Simulation summary

monoclinic NiSr$_2$ [C2/m, #12] / r2SCAN / calculated density 3.44 g/cm³ / energy above the convex hull of competing phases 26 meV atom⁻¹ / E$_{coh}$ 2.75 eV atom⁻¹ / density of states at the Fermi level 0.63 per eV per atom
CrTi3Te6 [R-3], (0001) surface / r2SCAN / surface energy σ 0.3 J/m²
tetragonal CdLiRbSe$_2$ [I-4m2, #119] / r2SCAN / calculated density 4.44 g/cm³ / energy above the convex hull of competing phases -30 meV atom⁻¹ / E$_{coh}$ 2.91 eV atom⁻¹
triclinic PtSi$_3$P$_2$ [P1, #1], temperature: 300, grain: 20, mass of: Pt, mass: 28.1 / Boltzmann equation in r2SCAN, with Pt's mass set to 28.1 / κ$_l$,avg (300 K, BTE, r2SCAN, mass of one element modified) 48.44 W/(m·K) / largest eigenvalue of κ$_{lat}$ (r2SCAN, phonon BTE, T = 300 K, one element's mass altered) 51.89 W/(m·K) / r2SCAN BTE phonon thermal conductivity κ$_{ph}$ in the direction of poorest heat conduction at 300 K, with one element assigned a different mass 45.52 W/(m·K) / lattice thermal conductivity anisotropy κ$_{max}$/κ$_{min}$ at 300 K with one element's mass changed (BTE, r2SCAN) 1.14 / orientationally averaged lattice thermal conductivity κ$_l$ at 300 K with monoisotopic elements and mass substitution on one species (Peierls–Boltzmann equation, r2SCAN) 49.29 W/(m·K) / mean fractional linewidth ⟨Γ/ω⟩ at T = 300 K from the phonon BTE (r2SCAN, one element assigned a different mass) 0.25 %
alpha-germanium(II) selenide [Pnma, #62] / HSE06+D3 / calculated E$_g$^dir 1.41 eV / calculated density 5.42 g/cm³ / energy above the convex hull of competing phases -42 meV atom⁻¹; vs lab value: smallest direct gap = 1.15 eV (single crystal, room-temperature absorption), density = 5.6 g/cm³
orthorhombic SmCsSiS$_4$ [P2$_1$2$_1$2$_1$, #19] / HSE06 (remark: 4f levels left out) / calculated E$_g$^dir 3.84 eV
titanium aluminium carbide 312 MAX phase / r2SCAN / electron–phonon coupling constant times mean square phonon energy (r2SCAN, including any spin–orbit correction) 424 meV² / r2SCAN logarithmically averaged phonon energy ħω_log, with the spin-orbit coupling correction if any 37.2 meV / B$_c$(0 K) 0 mT
marcasite-type ruthenium diantimonide [Pnnm, #58] / r2SCAN / V/N 22 Å³ per atom; vs lab value: volume = 21.05 Å³/atom (diffraction)
BaW2O6 [C2/m] / r2SCANh / calculated E$_g$^dir 2.41 eV / calculated electronic band gap E$_g$ with SOC included 2.32 eV / calculated density 7.37 g/cm³ / energy above the convex hull of competing phases 60 meV atom⁻¹
MgCd3Se4 [P-43m] / r2SCAN+rVV10 / magnetic moment 0.0 μB per atom
CuB4O7 [Cmcm] / Boltzmann equation in r2SCAN+U / proportion of κ$_{lat}$ due to intermode phonon tunnelling at 300 K (Boltzmann transport, r²SCAN+U) 1.87 % / mean relative phonon linewidth at 300 K (BTE, r2SCAN+U) 0.60 %
orthorhombic AuNa$_2$P [Cmcm, #63] / r2SCAN / bulk modulus B 36 GPa